First-principles data

Q: What does r2SCAN+rVV10 give for CoBiTe in P2₁3?
A: The bulk modulus B0 is 96 GPa.

Q: What does r²SCAN give for ScGe₃ in Cmcm?
A: The bulk modulus B0 is 86 GPa.

Q: What does r2SCAN+rVV10 give for BiHg₄Sr₄K₈Sb₃As₄ in Pm?
A: The bulk modulus B0 is 27 GPa.

Q: What does r²SCAN give for BiCu₂Y₅ in I4/mcm?
A: The bulk modulus B0 is 61 GPa.

Task: estimate the r²SCAN result for NaAg2Be4Al3O10 in R-3m.
Answer: bulk modulus B0 185 GPa

Task: estimate the r2SCAN+rVV10 result for Na6LiSc14As7S14 in R-3.
Answer: bulk modulus B0 65 GPa

Q: What does r²SCAN give for HfSc₃N₄ in I4/mmm?
A: The bulk modulus B0 is 232 GPa.

Task: estimate the r2SCAN+rVV10 result for HgCs₂SiTe₄ in C2/c.
Answer: bulk modulus B0 19 GPa

Task: estimate the r2SCAN+U result for WNd₂O₆ in P2₁2₁2₁.
Answer: bulk modulus B0 130 GPa

Task: estimate the r2SCAN+rVV10 result for In₂CdMg in P4/mmm.
Answer: bulk modulus B0 51 GPa

Q: What does r²SCAN give for Sc₂GeSe in R3̄m?
A: The bulk modulus B0 is 80 GPa.

Q: What does r2SCAN+rVV10 give for cubic BaCl₂?
A: The bulk modulus B0 is 34 GPa.
Experimentally, BaCl2 (Pnma) has a bulk modulus of 47.2 GPa.

Q: What does r2SCAN+rVV10 give for Ga₄Cu₂Te₇ in C2?
A: The bulk modulus B0 is 44 GPa.

Q: What does r2SCAN+rVV10 give for tungstenite (WS₂) in P6₃/mmc?
A: The bulk modulus B0 is 58 GPa.
When it is measured, the bulk modulus is 61 GPa.

Q: What does GGA-PBEsol give for Cu₅Ca in P6/mmm?
A: The bulk modulus B0 is 107 GPa.

Q: What does r²SCAN give for LuHO in F4̄3m?
A: The bulk modulus B0 is 146 GPa.

Task: estimate the r²SCAN result for Zr₅HfN₈ in Cm.
Answer: bulk modulus B0 237 GPa

Q: What does r²SCAN give for TlCuPTeSe2 in P21/c?
A: The bulk modulus B0 is 20 GPa.

Task: estimate the r²SCAN result for GaZnDy in P6₃/mmc.
Answer: bulk modulus B0 82 GPa

Q: What does r²SCAN give for Li11Pt2Au2 in P4/mmm?
A: The bulk modulus B0 is 41 GPa.

Q: What does r²SCAN give for InZnHgAgS₄ in I4̄?
A: The bulk modulus B0 is 64 GPa.

Task: estimate the r²SCAN result for π-SnSe in P213.
Answer: bulk modulus B0 21 GPa
In experiments on SnSe (alpha-SnSe, GeS type, orthorhombic Pnma), the bulk modulus is 31.1 GPa (synchrotron powder XRD in DAC).

Q: What does DFT-LDA give for NaPt2Si2 in I4/mmm?
A: The bulk modulus B0 is 112 GPa.

Task: estimate the r2SCAN+rVV10 result for InSCl in P3m1.
Answer: bulk modulus B0 26 GPa

Task: estimate the r²SCAN result for Li2CuVSe2S2 in Cmm2.
Answer: bulk modulus B0 19 GPa

Task: estimate the r2SCAN+rVV10 result for Au4Sn in R-3m.
Answer: bulk modulus B0 86 GPa

Task: estimate the r2SCAN+D4 result for AuPtTe₂ in R3m.
Answer: bulk modulus B0 56 GPa

Q: What does r2SCAN+rVV10 give for HfGeTe in P4/nmm?
A: The bulk modulus B0 is 51 GPa.

Q: What does r²SCAN give for CaAgI3 in C2/m?
A: The bulk modulus B0 is 13 GPa.

Q: What does r²SCAN give for Al₂LiB₄N in R3̄m?
A: The bulk modulus B0 is 156 GPa.

Task: estimate the GGA-PBEsol result for MnIrP8 in P-1.
Answer: bulk modulus B0 162 GPa

Q: What does r²SCAN give for Ti₂SiC MAX phase?
A: The bulk modulus B0 is 174 GPa.